Calculations on RhSb3 in Im-3 with r²SCAN+rVV10 yield an E_f of -0.44 eV atom⁻¹. When it is measured, the formation enthalpy is -135.2 kJ/mol, or -0.3503 eV/atom (powder, high-temperature direct synthesis calorimetry).
With PBE+D3, we obtain for copper metaborate CuB2O4 an E_f of -1.88 eV atom⁻¹.